Computed values

Q: What does r2SCAN give for Cs1 Lu1 O6 Ti2 in Amm2 (3 GPa)?
A: The average volume per atom is 12 Å^3/atom.

Task: estimate the LDA result for Br4 Cu1 Sb1 in P2/m.
Answer: average volume per atom 26 Å^3/atom

Task: estimate the PET-OMat-S (machine-learned potential) result for Bi2RuFeO6 in R3.
Answer: average volume per atom 13 Å^3/atom

Q: What does PBEsol give for Al11 Ti3 W2 in P4mm (ε_[110] = -1.6%, uniaxial)?
A: The average volume per atom is 15 Å^3/atom.

Q: What does LDA give for RbAgF3 in Pm-3m (+1% uniaxial strain along [111])?
A: The average volume per atom is 15 Å^3/atom.
Experimentally, unstrained RbAgF3 (I4/mcm) has a volume of 16.94 Å³/atom (diffraction).

Task: estimate the PBEsol result for C1 Nb1 Ta1 in P2/m (+1% biaxial strain parallel to (001)).
Answer: average volume per atom 14 Å^3/atom

Q: What does PBEsol give for K2TaNbO6 in Fm-3m?
A: The average volume per atom is 13 Å^3/atom.

Q: What does PET-OMat-S (machine-learned potential) give for PdVGeSi in Pm?
A: The average volume per atom is 15 Å^3/atom.